DFT results

orthorhombic InCdAg (Fmmm, orthorhombic); LDA (remark: without LO-TO splitting); highest phonon wavenumber at q = 0 (without LO–TO splitting): 225 1/cm
hexagonal WSiC$_{2}$ (P6$_{3}$mc, hexagonal); SevenNet-l3i5 (machine-learned potential) (remark: without LO-TO splitting); highest phonon wavenumber at q = 0 (without LO–TO splitting): 922 1/cm
SnSi2Ge3 (P3m1); PET-OMAD-S (machine-learned potential) (remark: without LO-TO splitting); highest phonon wavenumber at q = 0 (without LO–TO splitting): 380 1/cm
Sc4InN5 (C2/m); PET-MAD-S 1.6+D3(BJ) (machine-learned potential) (remark: without LO-TO splitting); highest phonon wavenumber at q = 0 (without LO–TO splitting): 608 1/cm
orthorhombic SnCoSc (Fmmm, orthorhombic); PBEsol (remark: without LO-TO splitting); highest phonon wavenumber at q = 0 (without LO–TO splitting): 242 1/cm
orthorhombic Sn$_{8}$AuPd (C222, orthorhombic); PBEsol (remark: without LO-TO splitting); highest phonon wavenumber at q = 0 (without LO–TO splitting): 158 1/cm
Sr2RuNbO6 (I4/m); MACE-MPA-0 (machine-learned potential) (remark: without LO-TO splitting); highest phonon wavenumber at q = 0 (without LO–TO splitting): 682 1/cm
monoclinic Ti$_{4}$ZrHfN$_{6}$ (C2/m, monoclinic); MACE-MPA-0 (machine-learned potential) (remark: without LO-TO splitting); highest phonon wavenumber at q = 0 (without LO–TO splitting): 561 1/cm
orthorhombic Al$_{3}$PAs$_{2}$ (Imm2, orthorhombic); MACE-MPA-0 (machine-learned potential) (remark: without LO-TO splitting); highest phonon wavenumber at q = 0 (without LO–TO splitting): 391 1/cm
monoclinic Ru$_{2}$GeSi (P2$_{1}$, monoclinic); PET-OMAD-S (machine-learned potential) (remark: without LO-TO splitting); highest phonon wavenumber at q = 0 (without LO–TO splitting): 418 1/cm
hexagonal Y$_{2}$SSe$_{2}$ (P-6m2, hexagonal); MACE-MPA-0 (machine-learned potential) (remark: without LO-TO splitting); highest phonon wavenumber at q = 0 (without LO–TO splitting): 365 1/cm
tetragonal MgSrSe$_{2}$ (P4/mmm, tetragonal); PET-OMAD-S (machine-learned potential) (remark: without LO-TO splitting); highest phonon wavenumber at q = 0 (without LO–TO splitting): 208 1/cm
Pt2Bi3Sb (R-3); PBEsol (remark: without LO-TO splitting); highest phonon wavenumber at q = 0 (without LO–TO splitting): 157 1/cm
GdY2N3 (P-3m1); SevenNet-l3i5+D3(BJ) (machine-learned potential) (remark: without LO-TO splitting); highest phonon wavenumber at q = 0 (without LO–TO splitting): 544 1/cm
TiTaRu4Al2 (R-3m); PBEsol (remark: without LO-TO splitting); highest phonon wavenumber at q = 0 (without LO–TO splitting): 324 1/cm
monoclinic Hf$_{2}$SSe$_{3}$ (C2/m, monoclinic); PET-OMat-S+D3(BJ) (machine-learned potential) (remark: without LO-TO splitting); highest phonon wavenumber at q = 0 (without LO–TO splitting): 294 1/cm
monoclinic MoTa$_{5}$C$_{6}$ (C2/m, monoclinic); PET-OMat-S (machine-learned potential) (remark: without LO-TO splitting); highest phonon wavenumber at q = 0 (without LO–TO splitting): 673 1/cm
tetragonal NiFe$_{2}$Ru (P4/mmm, tetragonal); MACE-MPA-0 (machine-learned potential) (remark: without LO-TO splitting); highest phonon wavenumber at q = 0 (without LO–TO splitting): 208 1/cm
rhombohedral CdGeCl$_{6}$ (R3, rhombohedral); SevenNet-l3i5+D3(BJ) (machine-learned potential) (remark: without LO-TO splitting); highest phonon wavenumber at q = 0 (without LO–TO splitting): 303 1/cm
GdFe₂Ge₂ (I4/mmm); MACE-MPA-0 (machine-learned potential) (remark: doubtful: it relaxed to a cell whose proportions differ from the given one's by over 8%; without LO-TO splitting); highest phonon wavenumber at q = 0 (without LO–TO splitting): 211 1/cm
orthorhombic ZnPtCa$_{2}$ (Amm2, orthorhombic); PET-OMat-S (machine-learned potential) (remark: without LO-TO splitting); highest phonon wavenumber at q = 0 (without LO–TO splitting): 202 1/cm
InGaSb2 (P3m1); PET-OMAD-S (machine-learned potential) (remark: without LO-TO splitting); highest phonon wavenumber at q = 0 (without LO–TO splitting): 197 1/cm
rhombohedral BiSnSbTe$_{4}$ (R3m, rhombohedral); LDA (remark: without LO-TO splitting); highest phonon wavenumber at q = 0 (without LO–TO splitting): 160 1/cm
orthorhombic NiPtFe$_{2}$ (Pmmm, orthorhombic); EAM (force field) (remark: without LO-TO splitting); highest phonon wavenumber at q = 0 (without LO–TO splitting): 280 1/cm
monoclinic MgSiO$_{3}$ (C2/m, monoclinic); MACE-MPA-0 (machine-learned potential) (remark: without LO-TO splitting); highest phonon wavenumber at q = 0 (without LO–TO splitting): 951 1/cm [observed: MgSiO3 (R-3): highest zone-centre phonon = 802 cm⁻¹ (powder, 293 K, Raman spectroscopy)]
orthorhombic Ta$_{2}$GeTe (Imm2, orthorhombic); PET-OMat-S (machine-learned potential) (remark: without LO-TO splitting); highest phonon wavenumber at q = 0 (without LO–TO splitting): 242 1/cm
orthorhombic Ni$_{2}$PtFe (Pmmm, orthorhombic); EAM (force field) (remark: without LO-TO splitting); highest phonon wavenumber at q = 0 (without LO–TO splitting): 295 1/cm
BaSrHf2O6 (I-42m); PBE (remark: without LO-TO splitting); highest phonon wavenumber at q = 0 (without LO–TO splitting): 777 1/cm
MnZnTe2 (P-3m1); PBE (remark: without LO-TO splitting); highest phonon wavenumber at q = 0 (without LO–TO splitting): 160 1/cm
CoNi4Al5 (P4/m); EAM (force field) (remark: without LO-TO splitting); highest phonon wavenumber at q = 0 (without LO–TO splitting): 380 1/cm
rhombohedral AlIn$_{4}$P$_{3}$As$_{2}$ (R3m, rhombohedral); PET-OMat-S (machine-learned potential) (remark: without LO-TO splitting); highest phonon wavenumber at q = 0 (without LO–TO splitting): 415 1/cm
MgCdZn2S4 (P3m1); PET-MAD-S 1.6 (machine-learned potential) (remark: without LO-TO splitting); highest phonon wavenumber at q = 0 (without LO–TO splitting): 382 1/cm